DFT results

Within GGA-PBEsol, Zr4PdPt3Ge4 (Pm, No. 6) is found to have a cell volume per atom of 16.8 Å3/atom.

Within HSE, β-CoGa (-1.5% biaxial strain in the (111) plane) is found to have a cell volume per atom of 11.2 Å3/atom. Experiment gives unstrained CoGa (Pm-3m) a volume of 11.98 Å³/atom (diffraction).

TaCoAgAl (F-43m, No. 216) was studied in GGA-PBEsol, where its cell volume per atom equals 14.6 Å3/atom.

Within CHGNet 0.3.0 (machine-learned potential), Ag2Cu2AlInGa2Se4Te4 (C2, No. 5) (+1% biaxial strain in the (100) plane) is found to have a cell volume per atom of 27.6 Å3/atom.

Within PET-MAD-S 1.6 (machine-learned potential), NaBrF2 (R-3m, No. 166) (at 15 GPa) is found to have a cell volume per atom of 13.8 Å3/atom.

Within PET-OMat-S (machine-learned potential), Ti3VCrN5 (R3m, No. 160) (-1% biaxial strain in the (0001) plane) is found to have a cell volume per atom of 9.2 Å3/atom.

Within r²SCAN, Zr3Co4Ge4 (Immm, No. 71) is found to have a cell volume per atom of 14.8 Å3/atom.

Ca2HfS4 (Pbam, No. 55) was studied in PET-OMAD-S (machine-learned potential), where its cell volume per atom equals 21.9 Å3/atom.

Cu2CdSiS4 (Ama2) was studied in r²SCAN, where its cell volume per atom equals 20.0 Å3/atom. Experimentally, Cu2CdSiS4 (Pmn21) has a volume of 19.24 Å³/atom (diffraction).

Within GGA-PBEsol, Zn7Al3 (C2/m) is found to have a cell volume per atom of 14.9 Å3/atom.

Nb4Mo8IrRh3 (Cm) (-3% biaxial strain in the (001) plane) was studied in GGA-PBEsol, where its cell volume per atom equals 14.9 Å3/atom.

Pd6PTe2 (I4mm) was studied in HSE, where its cell volume per atom equals 18.1 Å3/atom.

zinc tungstate (ZnWO4) (I4_1/a, No. 88) was studied in r²SCAN, where its cell volume per atom equals 11.2 Å3/atom. In the lab, ZnWO4 (P2/c) shows a volume of 11.03 Å³/atom (diffraction).

Within PET-OMAD-S (machine-learned potential), Mg2RuIn (P6_3/mmc, No. 194) is found to have a cell volume per atom of 19.0 Å3/atom.

Within GGA-PBEsol, Mn4VFeSi2N2 (I422, No. 97) (remark: doubtful) is found to have a cell volume per atom of 10.2 Å3/atom.

ordered Cs0.5Rb0.5F2 (I4_1/amd, No. 141) was studied in PET-MAD-S 1.6 (machine-learned potential), where its cell volume per atom equals 20.5 Å3/atom.